Computed values

In experiments on MgO (fcc, Fm-3m), the formation enthalpy is -143.84 kcal/mol (298 K). According to r2SCAN+rVV10, MgO (F-43m) has a ΔEf of -2.85 eV atom⁻¹.
At the HSEsol level, TaIBr4 (P-1, #2) shows a ΔEf of -0.93 eV atom⁻¹.
At the r2SCAN level, KAg2SbS4 (I-42m, #121) shows a ΔEf of -0.49 eV atom⁻¹.
At the r2SCAN level, Ca2Pd2Ag (Immm) shows a ΔEf of -0.61 eV atom⁻¹.
At the r2SCAN level, Ra3Cr2Se6 (R-3c, #167) shows a ΔEf of -1.59 eV atom⁻¹.
According to r2SCAN+rVV10, Sr7Bi23O40 (C2/m, #12) has a ΔEf of -1.64 eV atom⁻¹.
When CaFe2O4 (Pnma) is measured, the formation enthalpy is -1476.5 kJ/mol, or -2.1862 eV/atom (298 K). According to r2SCAN, CaFe2O4 (Pnma, #62) has a ΔEf of -2.15 eV atom⁻¹.
According to r2SCAN, PdAuO2 (C2/m, #12) has a ΔEf of -0.34 eV atom⁻¹.
Experimentally, MnTiO3 (R-3) has a formation enthalpy of -1350.7 kJ/mol (pyrophanite, 298 K). At the r2SCAN+U level, pyrophanite (MnTiO3) (R-3, #148) shows a ΔEf of -2.84 eV atom⁻¹.
At the r2SCAN level, Zr4AlN2 (P6_3/mmc, #194) shows a ΔEf of -1.24 eV atom⁻¹.
At the r2SCAN+rVV10 level, Mg2CdTe3 (I-4m2, #119) shows a ΔEf of -0.86 eV atom⁻¹.
According to HSE06, MgHfO3 (R3c) has a ΔEf of -3.27 eV atom⁻¹.
At the r2SCAN level, Ca3Re4Ge4 (I-43m, #217) shows a ΔEf of -0.13 eV atom⁻¹.
According to r2SCAN, Cr6Re7 (R-3m, #166) has a ΔEf of 0.09 eV atom⁻¹.
At the r2SCAN level, weberite-type Ca2Sb2O7 shows a ΔEf of -2.35 eV atom⁻¹.
At the r2SCAN level, HfZrPt6 (P4/mmm) shows a ΔEf of -1.12 eV atom⁻¹.
According to HSE06, CsHoZnTe3 (Cmcm) has a ΔEf of -1.29 eV atom⁻¹.
Measurements on MgS (Fm-3m) find a formation enthalpy of -345 kJ/mol, or -1.79 eV/atom (298 K, thermochemical tables). At the HSE06 level, MgS (F-43m, #216) shows a ΔEf of -1.57 eV atom⁻¹.
At the HSE06 level, SrPo (Fm-3m) shows a ΔEf of -1.72 eV atom⁻¹.
At the r2SCAN+rVV10 level, MgHg4Te5 (I-4, #82) shows a ΔEf of -0.32 eV atom⁻¹.
At the HSE06 level, Ca2Cd3Se4S (I-4m2, #119) shows a ΔEf of -1.24 eV atom⁻¹.
At the r2SCAN level, Sr2Au3Bi (Pmmn) shows a ΔEf of -0.78 eV atom⁻¹.
At the r2SCAN+rVV10 level, chalcopyrite CuAlTe2 shows a ΔEf of -0.40 eV atom⁻¹.
At the r2SCAN+rVV10 level, Nb2Se (C2/m, #12) shows a ΔEf of -0.64 eV atom⁻¹.
At the r2SCAN+rVV10 level, Dy2Se2S (Immm, #71) shows a ΔEf of -2.24 eV atom⁻¹.
At the r2SCAN+rVV10 level, MgAlCrS4 (Pnma, #62) shows a ΔEf of -1.34 eV atom⁻¹.
According to r2SCAN, HgCrO4 (Cmcm) has a ΔEf of -1.32 eV atom⁻¹.
According to r2SCAN+rVV10, SrBiSb (Cmcm, #63) has a ΔEf of -0.77 eV atom⁻¹.
At the r2SCAN level, Mo2B3 (P6_3/mmc, #194) shows a ΔEf of -0.18 eV atom⁻¹.
In experiments on Mg3Bi2 (P-3m1), the formation enthalpy is -0.317 eV/atom. At the r2SCAN+rVV10 level, α-Mg3Bi2 (P-3m1) shows a ΔEf of -0.31 eV atom⁻¹.
According to r2SCAN+rVV10, Sc3SbTe3 (P2_1/m, #11) has a ΔEf of -1.31 eV atom⁻¹.
According to r2SCAN, La2(CN2)NCl (Cmmm, #65) has a ΔEf of -1.60 eV atom⁻¹.